With PBEsol, we obtain for tetragonal Co4Ni4N (I4/mmm) (1 + 1 superlattice) a cell volume per atom of 10 Å³/atom.
With r2SCAN, we obtain for tetragonal HfAuGeSi (P4/nmm) an a-axis lattice constant of 3.868 Å, a unit cell dimension c of 9.249 Å, a crystal density of 11.43 g/cc, a mean nearest-neighbor separation of 2.722 Å and an average bond length from Hf to its 12 closest atoms of 2.949 Å.
Calculations on tetragonal CdHgTe2 (P4/nmm) (4 + 4 superlattice) with HSE06 yield a DOS within ~0.4 eV of E_F of 0.412 states/eV per atom.
With r2SCAN, we obtain for orthorhombic TaTiSi4 (F222) (1 + 1 superlattice) a B_0 of 170 GPa.
Calculations on K2TaNbO6 (R3m) (2 + 2 superlattice) with r2SCAN yield an electron band mass of 0.58 m_0.
Calculations on cubic Y3HfO (Pm-3m) with MACE-MPA-0 (machine-learned potential) yield a formation enthalpy of -1.1 eV atom⁻¹.
With r2SCAN, we obtain for tetragonal CuRuAl2 (P4/mmm) (1 + 1 superlattice) a DOS within ~0.4 eV of E_F of 0.270 states/eV per atom.
With r2SCAN, we obtain for orthorhombic Mo2SiGe3 (Amm2) a DOS within ~0.4 eV of E_F of 0.168 states/eV per atom, a modulus of rigidity (Hill average) of 161.5 GPa, a Young's modulus E in the Hill approximation of 375.6 GPa, a ν_H of 0.163, a longitudinal acoustic velocity (polycrystalline average) of 6.956 km/s and a polycrystalline transverse sound velocity of 4.413 km/s.
With vdW-DF, we obtain for tetragonal LaCoIn2Bi (P4/mmm) a formation enthalpy of -0.3 eV atom⁻¹.
With r2SCAN, we obtain for CaCu2Sn2 (C2/m) an a-axis lattice constant of 10.92 Å, a unit-cell parameter b of 4.223 Å, a unit cell dimension c of 4.807 Å, a crystal density of 6.359 g/cc, a mean nearest-neighbor separation of 2.668 Å and a conventional unit-cell parameter β of 107.6 °. Experiment gives it a = 10.943, b = 4.222, c = 4.834 Å (diffraction, on the paper's own axes).
With TPSS, we obtain for rock-salt CdS (Fm-3m) a calculated band gap of 0.5 eV. Experimentally, CdS (hexagonal (greenockite)) has a band gap of 2.42 eV (direct).
With PET-OMat-S (machine-learned potential), we obtain for tetragonal Fe2B (diiron boride) (I4/mcm) a cell volume per atom of 9 Å³/atom. In the lab, Fe2B (I4/mcm) shows a volume of 9.24 Å³/atom (diffraction).